Simulation summary

| Compound | Symmetry | Case | Theory | Volume [Å³ per atom] | measured |
|---|---|---|---|---|---|
| Mg<sub>3</sub>Ag<sub>8</sub>Ga<sub>5</sub> | No. 221 | - | DFT (r2SCAN) | 17.1 | - |
| AlBO<sub>3</sub> (aluminum orthoborate) | No. 15 | - | r2SCAN0 | 7.3 | AlBO3 (R-3c): volume = 7.91 Å³/atom (diffraction) |
| CoScTe | No. 186 | - | DFT (r2SCAN) | 17.8 | - |
| Th2Ni3S2 | P21/m | - | DFT (r2SCAN) | 18.3 | - |
| Li<sub>3</sub>CaMg<sub>2</sub>Bi<sub>3</sub> | No. 44 | - | hybrid DFT (HSE06) | 27.8 | - |
| Ba<sub>4</sub>InSbTe<sub>4</sub> | No. 156 | - | r2SCAN+rVV10 | 41.5 | - |
| RbTl<sub>2</sub>AlF<sub>6</sub> | No. 225 | - | DFT (r2SCAN) | 17.3 | - |
| La2ZnTiO6 | C2/m | - | hybrid DFT (HSE06) | 12.3 | La2ZnTiO6 (P21/c): volume = 12.33 Å³/atom (diffraction) |
| TaMoN<sub>2</sub> | No. 59 | - | DFT (r2SCAN) | 10.4 | - |
| K<sub>3</sub>ZnH<sub>5</sub> | No. 140 | - | DFT (PBE) | 17.9 | volume = 17.83 Å³/atom (diffraction) |
| PmPd<sub>2</sub>Bi | No. 225 | - | DFT (r2SCAN) | 21.3 | - |
| LuHg<sub>2</sub>F<sub>7</sub> | No. 44 | - | DFT (r2SCAN) | 12.6 | - |
| Sr<sub>3</sub>Mn<sub>2</sub>O<sub>6</sub>(O<sub>2</sub>) | No. 8 | - | r2SCAN+U | 12.4 | - |
| Fe<sub>5</sub>V<sub>3</sub>O<sub>12</sub> | No. 146 | - | r2SCAN+U | 10.1 | - |
| K<sub>2</sub>NaAs | No. 194 | - | r2SCAN+rVV10 | 31.6 | - |
| Li<sub>4</sub>MgCrN<sub>4</sub> | No. 121 | non-spin-polarized | DFT (r2SCAN) | 9.7 | - |
| MnCoB<sub>2</sub> | No. 26 | - | DFT (r2SCAN) | 8.0 | - |
| Rb<sub>2</sub>ScCl<sub>5</sub> | No. 123 | - | r2SCAN+rVV10 | 31.4 | - |
| Zr3Be4Si2 | P-62m | - | DFT (r2SCAN) | 14.2 | - |
| Sc2O3 | C2/m | - | DFT (PBE) | 13.2 | Sc2O3 (Ia-3): volume = 11.96 Å³/atom (diffraction) |
| CaVSbO<sub>6</sub> | No. 143 | - | DFT (r2SCAN) | 12.6 | - |
| AlB2-type chromium diboride | No. 191 | - | DFT (PBE) | 7.7 | volume = 7.82 Å³/atom (diffraction) |
| RbGaH<sub>2</sub> | No. 62 | - | DFT (PBE) | 20.7 | volume = 19.94 Å³/atom (298 K, diffraction) |
| Tl<sub>2</sub>Cu<sub>2</sub>SnS<sub>4</sub> | No. 21 | - | HSEsol | 22.0 | Tl2Cu2SnS4 (Ibam): volume = 22.58 Å³/atom (175 K, diffraction) |
| Ba2US6 | P4_2/nmc | - | DFT (PBE) | 26.2 | volume = 25.62 Å³/atom (100 K, diffraction) |
| (NS<sub>2</sub>)(AsF<sub>6</sub>) (dithionitronium hexafluoroarsenate) | No. 12 | - | r2SCAN+D4 | 16.0 | - |
| TiVIr<sub>3</sub>Zn | No. 129 | - | DFT (r2SCAN) | 14.0 | - |
| SmZn<sub>4</sub> | No. 139 | - | DFT (PBE) | 18.8 | - |
| Sc<sub>2</sub>Ir<sub>5</sub>B<sub>3</sub> | No. 127 | - | DFT (r2SCAN) | 12.4 | - |
| SiH<sub>4</sub> (silane) | No. 121 | - | r2SCAN+D4 | 12.9 | - |
| KNdSiS<sub>4</sub> | No. 4 | - | DFT (r2SCAN) | 25.8 | - |
| BiSb | Pnma | no spin | r2SCAN+D4 | 33.1 | - |